Calculations on cubic perovskite SnPbO3 [Pm-3m, No. 221] (under an applied pressure of 5 GPa) with SevenNet-l3i5 (machine-learned potential) yield a modulus of rigidity (Hill average) of 84.75 GPa, a Young's modulus (Voigt–Reuss–Hill average) of 215.6 GPa, a C11 of 286.5 GPa, a C12 of 92.80 GPa, a C44 of 77.53 GPa and a Hill-averaged Poisson ratio of 0.272.
Calculations on monoclinic AgCuPd2 [C2/m, No. 12] with EAM (force field) yield a modulus of rigidity (Hill average) of 40.85 GPa, a Young's modulus (Voigt–Reuss–Hill average) of 112.8 GPa, a Hill-averaged Poisson ratio of 0.381, a speed of sound (longitudinal, polycrystalline) of 4.416 km/s, an isotropic aggregate VS of 1.938 km/s and a Debye temperature from elastic wave velocities of 266.1 K.
With r²SCAN+D3(BJ), we obtain for cubic TaAlBa2O6 [Fm-3m, No. 225] (initial symmetry R-3) a modulus of rigidity (Hill average) of 109.4 GPa, a Young's modulus (Voigt–Reuss–Hill average) of 273.4 GPa, a C11 of 280.1 GPa, a C12 of 133.2 GPa and a C44 of 142.9 GPa.
Calculations on monoclinic ordered Sn1.5Si1.5Pb2 [Cm, No. 8] with MACE-MPA-0 (machine-learned potential) yield a modulus of rigidity (Hill average) of 11.15 GPa, a Young's modulus (Voigt–Reuss–Hill average) of 30.57 GPa, a Hill-averaged Poisson ratio of 0.371, a speed of sound (longitudinal, polycrystalline) of 2.891 km/s, an isotropic aggregate VS of 1.309 km/s and a Debye temperature from elastic wave velocities of 137.8 K.
Measurements on ZrSiO4 (phase not stated) find a Young's modulus of 195 GPa (298 K). Measurements on ZrSiO4 (zircon, I41/amd) find a shear modulus of 109 GPa (single crystal, 298 K, isotropic average, nonmetamict). With PET-MAD-S 1.6 (machine-learned potential), we obtain for cubic ZrSiO4 [F-43m, No. 216] a modulus of rigidity (Hill average) of 17.92 GPa, a Young's modulus (Voigt–Reuss–Hill average) of 50.88 GPa, a C11 of 120.9 GPa, a C12 of 97.44 GPa and a C44 of 23.84 GPa.
With GGA-PBEsol, we obtain for cubic Cu2Ni [Fm-3m, No. 225] a modulus of rigidity (Hill average) of 7.75 GPa, a Young's modulus (Voigt–Reuss–Hill average) of 22.83 GPa, a C11 of 141.0 GPa, a C44 of 12.89 GPa, an isotropic aggregate VS of 0.993 km/s and a Debye temperature from elastic wave velocities of 143.3 K.
With GFN1-xTB (tight binding), we obtain for In3Al2P2As3 [R3m] a modulus of rigidity (Hill average) of 19.16 GPa, a Young's modulus (Voigt–Reuss–Hill average) of 52.15 GPa, a C11 of 92.52 GPa, a C12 of 51.00 GPa, a C13 of 43.53 GPa and a C33 of 99.45 GPa.
Calculations on rhombohedral NaSbO2 [R-3m, No. 166] with SevenNet-l3i5 (machine-learned potential) yield a modulus of rigidity (Hill average) of 34.69 GPa, a Young's modulus (Voigt–Reuss–Hill average) of 89.42 GPa, a maximum zone-centre phonon frequency ω_max of the modelled cell of 406.3 cm-1, a Hill-averaged Poisson ratio of 0.289, a speed of sound (longitudinal, polycrystalline) of 4.798 km/s and an isotropic aggregate VS of 2.615 km/s.
With MACE-MPA-0 (machine-learned potential), we obtain for hexagonal Co6ZrSi6 [P6/mmm, No. 191] a modulus of rigidity (Hill average) of 106.0 GPa, a Young's modulus (Voigt–Reuss–Hill average) of 270.7 GPa, a C11 of 333.4 GPa, a C12 of 131.4 GPa, a C13 of 110.4 GPa and a C33 of 463.6 GPa.
When CdTe (F-43m) is measured, the shear modulus is 14.2 GPa. When CdTe (phase not stated) is measured, the Young's modulus is 35.9 GPa (polycrystal, 77 K, hot-pressed Irtran). With bond-order (force field), we obtain for wurtzite CdTe a modulus of rigidity (Hill average) of 15.79 GPa, a Young's modulus (Voigt–Reuss–Hill average) of 41.48 GPa, a C11 of 59.36 GPa, a C12 of 27.79 GPa, a C13 of 23.81 GPa and a C33 of 63.58 GPa.
With PET-OMat-S (machine-learned potential), we obtain for tetragonal ordered Sn1.5Ge0.5C [I-4m2, No. 119] a modulus of rigidity (Hill average) of 39.77 GPa, a Young's modulus (Voigt–Reuss–Hill average) of 101.8 GPa, a C11 of 120.9 GPa, a C12 of 55.17 GPa, a C13 of 57.75 GPa and a C33 of 110.7 GPa.
As measured, HgTe (F-43m) has a shear modulus of 14.7 GPa and a Young's modulus of 39.4 GPa (290 K, Hill average from single-crystal stiffnesses). With PET-MAD-S 1.6 (machine-learned potential), we obtain for cinnabar HgTe [P3121] a modulus of rigidity (Hill average) of 7.19 GPa, a Young's modulus (Voigt–Reuss–Hill average) of 18.56 GPa, a C11 of 24.17 GPa, a C12 of 5.00 GPa, a C13 of 12.42 GPa and a C33 of 29.16 GPa.
With SevenNet-0 (machine-learned potential), we obtain for FeCo2Ni [P4mm] a modulus of rigidity (Hill average) of 68.26 GPa, a Young's modulus (Voigt–Reuss–Hill average) of 181.1 GPa, a C11 of 263.8 GPa, a C12 of 78.74 GPa, a C13 of 160.9 GPa and a C33 of 267.6 GPa.
Calculations on rhombohedral Pb2NI [R-3m, No. 166] with SevenNet-0 (machine-learned potential) yield a modulus of rigidity (Hill average) of 10.18 GPa, a Young's modulus (Voigt–Reuss–Hill average) of 28.53 GPa, a C11 of 58.56 GPa, a C12 of 42.16 GPa, a C13 of 38.76 GPa and a C33 of 78.43 GPa.
With SevenNet-l3i5 (machine-learned potential), we obtain for rhombohedral ZrCdH6 [R-3m, No. 166] a modulus of rigidity (Hill average) of 27.16 GPa, a Young's modulus (Voigt–Reuss–Hill average) of 75.48 GPa, a C11 of 181.8 GPa, a C12 of 105.1 GPa, a C13 of 82.95 GPa and a C33 of 138.0 GPa.
Calculations on SiGe [Pmm2] with GGA-PBEsol yield a modulus of rigidity (Hill average) of 55.55 GPa, a Young's modulus (Voigt–Reuss–Hill average) of 135.9 GPa, a Hill-averaged Poisson ratio of 0.223, an empirical Vickers hardness estimate of 8.388 GPa and a speed of sound (longitudinal, polycrystalline) of 6.323 km/s.